Calculated properties

crystal  space group  case  theory  result  experiment
Cs3Al3Ti4SiO16  P-42m  (101) slab  r2SCAN  surface energy σ 1.05 J/m2  -
delafossite copper tantalum nitride  -  -  r2SCAN  atomic volume 12.4 Å^3/atom  volume = 12.38 Å³/atom (293 K, diffraction)
CaScInO4 (calcium scandium indium oxide)  Pnma  -  HSE06  calculated direct band gap 4.89 eV; crystallographic density D_x 5.16 g cm⁻³; signed distance to the hull of all other phases (positive above) 2 meV atom⁻¹  -
metaboric acid (HBO2)  Cc  -  r2SCAN  static dielectric constant κ 6.1  HBO2 (HBO2-II, P21/c): static permittivity = 4.21 (ceramic, microwave frequency, 94.7% dense, cold sintered at 120 °C)